Simulation summary

8H-ZnS (P63mc), +1.6% biaxial strain in the (0001) plane / r2SCAN meta-GGA / volume per atom 20.0 A^3/atom; vs experiment: unstrained ZnS (8-layer polytype, P63mc): volume = 19.71 Å³/atom (diffraction)
Nb4VC2N3 (Cm, no. 8) / PET-OMat-S (machine-learned potential) / bulk elastic modulus 265 GPa